Computed values

DFT (PBEsol) run on Ta₄RuCo₇ intermetallic [P2/m, monoclinic] finished: density of states within about 0.4 eV of the Fermi energy = 1.391 states/eV per atom, spin polarization near the Fermi level = -7.67 %, max. atomic spin moment ms = 0.359 μB
r²SCAN+rVV10 run on fct PtFe, +0.8% biaxial strain in the (001) plane (remark: not the ground state) finished: density of states within about 0.4 eV of the Fermi energy = 0.876 states/eV per atom, max. atomic spin moment ms = 3.330 μB, energy difference ΔE with respect to the unstrained lattice = 1.405 meV/atom, direction-averaged in-plane stress σip (positive for tension) = 2.065 GPa; vs measured: PtFe (P4/mmm): ordered moment 2.8 μB (for Fe, by neutron diffraction, on a bulk sample)
DFT-LDA run on Ti₄NbMo₃Fe₄ intermetallic [P2/m, monoclinic], at 16 GPa finished: density of states within about 0.4 eV of the Fermi energy = 1.040 states/eV per atom
WC run on Ti₆TaAl₅ intermetallic [P2/m, monoclinic] finished: density of states within about 0.4 eV of the Fermi energy = 0.843 states/eV per atom